- ordered Sb2Te1.5S1.5 [#26]: HSE06+D3 mean atomic volume 26.4 Å3/atom
- Sr3TiTaO7 [#107]: r2SCAN mean atomic volume 13.5 Å3/atom
- Ca2NiSi [#160]: r2SCAN mean atomic volume 26.4 Å3/atom
- Ta6IrAu [Pm-3]: r2SCAN mean atomic volume 17.3 Å3/atom
- CdI2-type silicon disulfide: vdW-DF3-opt2 mean atomic volume 18.1 Å3/atom; vs measured: SiS2 (I-42d): volume = 21.34 Å³/atom (diffraction)
- ScTe2 [Immm]: r²SCAN+U+rVV10 mean atomic volume 27.0 Å3/atom
- CuCd2GaSe2S2 [#8]: r²SCAN+rVV10 mean atomic volume 24.3 Å3/atom
- Fe5Ir4 [#139]: r2SCAN mean atomic volume 13.2 Å3/atom
- LuHf4N5 [#166]: r2SCAN mean atomic volume 11.8 Å3/atom
- half-Heusler MgAuSn [#216]: r2SCAN mean atomic volume 22.2 Å3/atom; vs measured: volume = 21.95 Å³/atom (diffraction)
- cadmium telluromolybdate [#113]: r2SCAN mean atomic volume 14.2 Å3/atom; vs measured: volume = 14.07 Å³/atom (293 K, diffraction)
- silver gallium telluride [#122]: r²SCAN+rVV10 mean atomic volume 30.1 Å3/atom; vs measured: volume = 29.51 Å³/atom (diffraction)
- Heusler Ni2HfAl [#225]: LDA mean atomic volume 13.2 Å3/atom
- ZrGe [P213]: r2SCAN mean atomic volume 19.6 Å3/atom
- Zn3TeS2 [#9]: r2SCAN mean atomic volume 22.3 Å3/atom
- CrTeBr [#59]: r²SCAN+rVV10 mean atomic volume 26.4 Å3/atom
- Zr4NiGe [#124]: r2SCAN mean atomic volume 19.4 Å3/atom
- Sn2Te3 [#166]: r²SCAN+rVV10 mean atomic volume 31.7 Å3/atom
- SrNb7O9 [P4/mmm]: r2SCAN mean atomic volume 12.7 Å3/atom
- Ba2GaGeN [P21/m]: r2SCAN mean atomic volume 28.2 Å3/atom; vs measured: volume = 26.90 Å³/atom (diffraction)
- Ba3Ga3Si [#44]: r2SCAN mean atomic volume 31.9 Å3/atom
- ZrNi4Zn [F-43m]: r2SCAN mean atomic volume 12.6 Å3/atom
- LiAcBi [#187]: PBEsol mean atomic volume 28.9 Å3/atom
- Mg2ZnSe2S [#36]: r²SCAN+rVV10 mean atomic volume 23.6 Å3/atom
- ScIrSi [#62]: r²SCAN+rVV10 mean atomic volume 15.8 Å3/atom
- Mg2GaPN4 [#31]: r2SCAN mean atomic volume 11.0 Å3/atom
- MgHg4Te5 [I-4]: r2SCAN mean atomic volume 35.1 Å3/atom
- pyrochlore Lu2V2O7: r2SCAN mean atomic volume 11.0 Å3/atom
- Zr4N3 [#166]: r2SCAN mean atomic volume 13.9 Å3/atom
- CuAu-ordered GaAs0.5P0.5: r2SCAN mean atomic volume 21.4 Å3/atom
- ordered Cd0.25Zn0.75S [#121]: HSE06+D3 mean atomic volume 20.4 Å3/atom
- Be2SnGeP4 [#82]: HSE06 mean atomic volume 18.5 Å3/atom